Simulation summary

Task: estimate the PET-MAD-S 1.6 (machine-learned potential) result for BeZn2CdTe4 (Pm) (remark: without LO-TO splitting).
Answer: highest zone-center phonon 420 cm-1

Task: estimate the DFT-r2SCAN result for TaRu₅Si₄ (No. 123).
Answer: lattice constant a 2.912 Å, lattice constant c 15.32 Å, density 10.21 g/cm³, mean distance to the nearest neighbour 2.515 Å, shortest distance from Ru to its first shell of neighbours 2.457 Å and longest distance from Ru to its first shell of neighbours 2.912 Å

Task: estimate the DFT (LDA) result for HfPb₂GeO₈ (No. 35).
Answer: calculated smallest direct gap 0.274 eV

Q: What does DFT-PBEsol give for LiAgF2 (P63/mmc)?
A: The volume is 10.7 Å³/atom.

Task: estimate the DFT-r2SCAN result for TaPd₂Al (No. 123) (ε_biax = +1% in the (001) plane).
Answer: lattice constant a 2.915 Å, lattice constant c 7.140 Å, density 11.52 g/cm³, mean distance to the nearest neighbour 2.664 Å, shortest distance from Al to its first shell of neighbours 2.598 Å and longest distance from Al to its first shell of neighbours 2.915 Å

Task: estimate the DFT-r2SCAN result for CaY₂Cu₂Au (No. 107).
Answer: calculated band gap 0.00 eV

Task: estimate the DFT-r2SCAN result for BaMgZnGa₂ (No. 119) (uniaxial [110] strain of +1%).
Answer: lowest optical phonon at the zone centre (negative if imaginary) 85.52 cm⁻¹

Task: estimate the PET-OMat-S (machine-learned potential) result for SrZrO3 (Pnma) (+1% biaxial strain in the (001) plane).
Answer: energy relative to the unstrained cell 2.312 meV/atom and mean in-plane stress, positive in tension 2.576 GPa

Task: estimate the DFT-r2SCAN result for LuScCu2O4 (P-3m1).
Answer: formation energy -2.57 eV/atom

Q: What does WC give for Ba₂Sr₂SSe₃ (No. 47) (remark: doubtful)?
A: The electron effective mass is 0.39 m_e.

Q: What does DFT-HSE06 give for Cs₂Mg₂Si₂O₇ (No. 162)?
A: The formation energy is -2.42 eV/atom.

Q: What does DFT-PBEsol give for Sn₅PbSiO₈ (No. 44) (remark: doubtful)?
A: The hole mass (harmonic mean over directions) is 1.426 m_e.

Task: estimate the DFT-r2SCAN result for ordered Mg₀.₅Zn₀.₅O (No. 59) (pressurized to 8 GPa).
Answer: longest distance from Zn to its first shell of neighbours 2.124 Å and change in volume -4.007 %

Q: What does r2SCAN+D3(BJ)-ATM give for Mg₂TaN₃ (No. 12)?
A: The mean electronic relative permittivity is 7.299 and the long-wavelength refractive index (mean over directions) is 2.702.

Task: estimate the DFT-r2SCAN result for MgHg₅Se₄Te₂ (No. 156) (ε_biax = +2% in the (0001) plane, all other strains zero).
Answer: lowest optical phonon at the zone centre (negative if imaginary) 15.63 cm⁻¹

Task: estimate the MACE-MPA-0 (machine-learned potential) result for TaNbMoAl (No. 99).
Answer: formation energy -0.17 eV/atom

Q: What does DFT-PBEsol give for T′-type La-326?
A: The volume is 13.4 Å³/atom.
In experiments on it, the volume is 13.83 Å³/atom (298 K, diffraction).

Q: What does rVV10 give for ordered Ta₀.₅Nb₁.₅Se (No. 99) (ε_biax = +3% in the (001) plane) (remark: without LO-TO splitting)?
A: The highest zone-center phonon is 245 cm-1.

Q: What does PET-OMat-S+D3(BJ) (machine-learned potential) give for ordered In₀.₅Ga₀.₅Te (No. 156)?
A: The volume is 32.4 Å³/atom.

Task: estimate the DFT-r2SCAN result for Na2SiSO6 (R3).
Answer: density 3.449 g/cm³, mean distance to the nearest neighbour 1.798 Å, lattice constant a 4.633 Å, lattice constant c 15.70 Å and mean distance from the S site to its 6 nearest neighbours 1.684 Å

Task: estimate the rev-vdW-DF2 result for GaSi₂Ge (No. 160).
Answer: volume 18.5 Å³/atom

Q: What does DFT (LDA) give for Hg₆S₅Se (No. 160) (remark: doubtful: it includes the strain energy of another functional's geometry)?
A: The formation energy is -0.22 eV/atom.

Task: estimate the DFT-PBEsol result for CoCuAl₂ (No. 44) (remark: without LO-TO splitting).
Answer: highest zone-center phonon 401 cm-1

Q: What does PET-MAD-S 1.6 (machine-learned potential) give for ScAl5N6 (P-4m2) (+1.6% biaxial strain in the (110) plane)?
A: The volume is 11.2 Å³/atom.

Task: estimate the DFT-r2SCAN result for InN (R3m) (remark: without LO-TO splitting).
Answer: highest zone-center phonon 589 cm-1
Experimentally, InN (F-43m) has a highest zone-centre phonon of 457 cm⁻¹ (film, Raman scattering).

Task: estimate the DFT-HSE06 result for Cs₂AcLaSe₂S₂ (No. 10).
Answer: calculated band gap 3.12 eV

Task: estimate the DFT (LDA) result for Pb₇C₃ (No. 44).
Answer: volume 23.7 Å³/atom

Task: estimate the DFT-r2SCAN result for Pb₃CdSeTe₃ (No. 38).
Answer: calculated band gap 0.91 eV

Q: What does TM give for ScNiC₂ (No. 38)?
A: The formation energy is -0.36 eV/atom.

Q: What does DFT (LDA) give for Sn₃C (No. 44)?
A: The volume is 24.4 Å³/atom.

Task: estimate the DFT (LDA) result for CsAuBr₆ (No. 148).
Answer: calculated band gap 0.57 eV

Task: estimate the TPSS result for Ga2Al3N5 (R3m).
Answer: electron effective mass 0.24 m_e